- paraelectric LN (R-3c, no. 167): SevenNet-0 (machine-learned potential) volume 11.2 Å3/atom; vs experiment: volume 10.29 Å³/atom (diffraction)
- cubic palladium disulfide: r2SCAN volume 17.3 Å3/atom; vs experiment: PdS2 (Pbca): volume 18.99 Å³/atom (diffraction)
- PbSn3Te4 (Pm-3m, no. 221): r2SCAN+rVV10 volume 32.3 Å3/atom
- zincblende Si0.5Ge0.5: PET-MAD-S 1.6 (machine-learned potential) volume 21.4 Å3/atom
- ordered NbBr1.5Cl2.5 (P1, no. 1): vdW-DF-cx volume 24.7 Å3/atom
- CsI (Fm-3m): PBEsol volume 55.8 Å3/atom; vs experiment: CsI (Pm-3m): volume 47.62 Å³/atom (diffraction)
- cadmium gallate spinel: LDA volume 11.2 Å3/atom
- Ta2NbCN2 (Amm2): PET-MAD-S 1.6 (machine-learned potential) volume 11.6 Å3/atom
- AlInO3 (R32, no. 155): MACE-MPA-0 (machine-learned potential) volume 10.8 Å3/atom
- ScLa (P4/mmm, no. 123): MACE-MPA-0 (machine-learned potential) volume 30.9 Å3/atom
- CdNiSb4 (P21/c, no. 14): PET-OMat-S (machine-learned potential) volume 24.8 Å3/atom
- Rb4PbCl6 (R-3c): PET-MAD-S 1.6+D3(BJ) (machine-learned potential) volume 33.0 Å3/atom
- C (carbon) (Fd-3m, no. 227): PW91 volume 5.8 Å3/atom; vs experiment: volume 5.67 Å³/atom (313 K, diffraction)
- Re (rhenium) (P63/mmc, no. 194): PBE volume 14.9 Å3/atom
- stishovite (silicon dioxide): PET-OMat-S (machine-learned potential) volume 8.0 Å3/atom; vs experiment: volume 7.77 Å³/atom (diffraction)
- Cu3InO2 (R-3m, no. 166): PBEsol volume 15.4 Å3/atom
- CdGa2S4 (cadmium thiogallate) (Ama2, no. 40): r2SCAN volume 22.9 Å3/atom; vs experiment: CdGa2S4 (I-4): volume 22.37 Å³/atom (diffraction)
- FeCo3B2 (Fmm2): PBE volume 8.8 Å3/atom
- B1 lead sulphide: PBEsol volume 25.7 Å3/atom; vs experiment: volume 25.91 Å³/atom (150 K, diffraction)
- Zr3Hf3N6SO2 (Cm, no. 8): r2SCAN volume 12.7 Å3/atom
- MoHf3N2 (C2, no. 5): PBEsol volume 14.4 Å3/atom
- LiBeAs (P4/nmm): PBEsol+D3(BJ) volume 13.4 Å3/atom; vs experiment: volume 14.57 Å³/atom (diffraction)
- Cs2SrPbF6 (Fm-3m): PBEsol volume 21.7 Å3/atom
- ordered W0.5Mo0.5Se2 (Pmmn, no. 59): r2SCAN+D3(BJ) volume 20.5 Å3/atom